Calculated properties

[vdW-DF-cx] Pb2SnBr6 [R-3m]: volume = 34.7 Å³/atom
[PBE+U] Cu2Mn3O8 [C2/m]: volume = 10.6 Å³/atom; vs experimental value: volume = 10.04 Å³/atom (diffraction)
[r²SCAN] Ac2MnTcO6 [Pmna]: volume = 13.3 Å³/atom
[r2SCANh] NaCl-type BaO: volume = 21.2 Å³/atom
[r²SCAN] ReRuB4 [P-6m2]: volume = 8.9 Å³/atom
[r²SCAN] Co3PdPtCu [C2]: volume = 12.6 Å³/atom
[r²SCAN] V2Rh3Ir3 [R-3m]: volume = 13.6 Å³/atom
[r2SCAN+U] Mn2CrTaO6 [R3]: volume = 11.2 Å³/atom